How well do first-principles methods describe SiO2 (Cm)?

Volume. Experiment gives 18.43 Å³/atom (298 K, diffraction). Calculations give 18.79 Å³/atom with r²SCAN, 19.33 Å³/atom with MACE-MPA-0 (machine-learned potential), 17.53 Å³/atom with non-SCC DFTB (tight binding), 19.31 Å³/atom with PBE and 18.32 Å³/atom with r2SCAN+rVV10.